[HSE06] Ti2NbVSi4 (Pmmm) (remark: doubtful: it includes the strain energy of another functional's geometry): formation energy = -0.5 eV/atom
[r2SCAN] AuGaS2 (I-42d, tetragonal): electron effective mass = 0.08 m_e
[HSE06] Fe2Al3 (P-3m1, trigonal), in the Fe2Ga3 lattice: calculated band gap = 0.0 eV
[optB86b-vdW] WMoS3Se, two-dimensional structure, uniaxial strain of +2% in the sheet plane, transverse to the shortest primitive vector (remark: doubtful): electron affinity = 4.5 eV
[PBEsol] Ag3TeSe3Br (R3m, rhombohedral): formation energy = -0.1 eV/atom
[PET-OMat-S (machine-learned potential)] WMo2Pt2 (I4mm, tetragonal): formation energy = -0.1 eV/atom
[r2SCAN+rVV10] C4H7N3S2 (P21/c, monoclinic) (remark: doubtful: the cells may differ in a second way, such as a distortion that only some of them made, so their differences needn't come from the stated change): hole mass (harmonic mean over directions) = 1.253 m_e
[r2SCAN] BiSb3S3 (R-3m, rhombohedral), +2% equibiaxial strain in (0001), other strain components zero: density of states within about 0.4 eV of the Fermi level = 0.086 states/eV per atom
[PBEsol] AgNi2IO6 (R3, rhombohedral), ε_biax = -2% in the (0001) plane (remark: not the ground state): largest spin moment on one atom = 1.544 μB, energy relative to the unstrained cell = 7.194 meV/atom, mean in-plane stress, positive in tension = -5.100 GPa
[r2SCAN] AgInSn (F-43m, cubic): formation energy = 0.1 eV/atom
[rVV10] Xe (Im-3m, cubic) (remark: doubtful): hole mass (harmonic mean over directions) = 1.182 m_e
[r2SCAN] Ba3CdO4 (Amm2, orthorhombic): calculated smallest direct gap = 0.581 eV
[N12] LiBa2AuAs2 (P-6m2, hexagonal): lowest optical phonon at the zone centre (negative if imaginary) = 61.91 cm⁻¹
[PET-OMat-S (machine-learned potential)] CsHg2GaTe4 (I222): lowest optical phonon at the zone centre (negative if imaginary) = 15.76 cm⁻¹
[HSE06] Mg2MnWO6 (P21/c, monoclinic), ferromagnetic order: calculated band gap = 2.0 eV
[PBEsol] Au5Zn (P-62m, hexagonal): density = 17.59 g/cm³, mean distance to the nearest neighbour = 2.826 Å, lattice constant a = 4.933 Å, lattice constant c = 4.704 Å, mean distance from the Zn site to its 12 nearest neighbours = 2.852 Å
[HSE06+D3] C16H28CuN2O2 (C2/c, monoclinic), ε_biax = -2.25% in the (100) plane: lattice constant a = 11.21 Å, lattice constant b = 9.538 Å, lattice constant c = 15.67 Å, density = 1.371 g/cm³, mean distance to the nearest neighbour = 1.140 Å, shortest distance from C to its first shell of neighbours = 1.079 Å
[rMS-RPBEl] CaPdP (P63/mmc, hexagonal), ε_biax = +2% in the (10-10) plane: volume = 21 Å³/atom
[r2SCAN+D3(BJ)] Hf3Se4Te2 (C2/m, monoclinic): volume = 27 Å³/atom
[PBEsol] Mn2Hf3Si4 (C2/m), +1.5% biaxial strain in the (001) plane: density of states within about 0.2 eV of the Fermi level = 0.568 states/eV per atom, energy relative to the unstrained cell = 7.190 meV/atom, mean in-plane stress, positive in tension = 5.030 GPa
[PBEsol] Hf2Zr2Al3 (P6/mmm, hexagonal), ε_biax = +1% in the (0001) plane: volume = 19 Å³/atom
[MGGAC] ScAl4N5 (Immm, orthorhombic), ε_biax = -3.6% in the (001) plane: electron effective mass = 0.52 m_e
[LAK] Cs5LiSbAs (R3m, rhombohedral): hole mass (harmonic mean over directions) = 1.151 m_e
[PBE0-1/3] Cd3S2Te (Cm, monoclinic), +4.5% equibiaxial strain in (001), other strain components zero: calculated smallest direct gap = 2.465 eV
[PBEsol] Au3TeSe3Br (R3m, rhombohedral): hole mass (harmonic mean over directions) = 0.967 m_e
[LDA] Fe2AlB2 (Cmmm), spins 120° spiral: density of states within about 0.4 eV of the Fermi level = 0.740 states/eV per atom, largest spin moment on one atom = 0.682 μB, energy relative to the parallel start = 24.27 meV per Fe atom [experimental value: Fe2AlB2 (Cmmm): ordered moment 1.19 μB (powder, for Fe, 2 K, saturation magnetization per Fe atom)]
[MACE-MPA-0 (machine-learned potential)] Sc2TiSbO6 (R3, rhombohedral): lowest optical phonon at the zone centre (negative if imaginary) = 94.23 cm⁻¹
[HSEsol] Mn3TeO6 (R-3, rhombohedral): largest spin moment on one atom = 4.581 μB, median energy of the optical transitions = 10.21 eV
[RPA@r2SCAN] RhCu5 (P4/mmm): formation energy = 0.0 eV/atom
[PBEsol] Mn2Fe3Co2 (Cm, monoclinic), shear strain of +3.6% between the [010] and [001] directions: mean distance to the nearest neighbour = 2.375 Å, shortest distance from Fe to its first shell of neighbours = 2.373 Å, longest distance from Fe to its first shell of neighbours = 2.436 Å
[LDA] PbSnS2 (Amm2, orthorhombic) (remark: doubtful: it includes the strain energy of another functional's geometry): formation energy = -0.6 eV/atom
[PBEsol] Sr2CaGa2P4 (P1), +1.5% uniaxial strain along [100]: hole mass (harmonic mean over directions) = 0.310 m_e, energy relative to the unstrained cell = 0.878 meV/atom, uniaxial stress, positive in tension = 0.843 GPa